Simulation summary

CoNbNiSi2 (space group I-4m2) by TM -> cell volume per atom 12.6 Å³ per atom
BaAuSn3 (space group I4mm) by PET-MAD-S 1.6 (machine-learned potential) -> cell volume per atom 28.7 Å³ per atom; vs measured: volume 27.75 Å³/atom (293 K, diffraction)
La2O2S3Sr2 (space group C2/m) by DFT-PBEsol -> cell volume per atom 24.5 Å³ per atom
A15 IrV3 by DFT (LDA) -> cell volume per atom 13.0 Å³ per atom; vs measured: volume 13.70 Å³/atom (diffraction)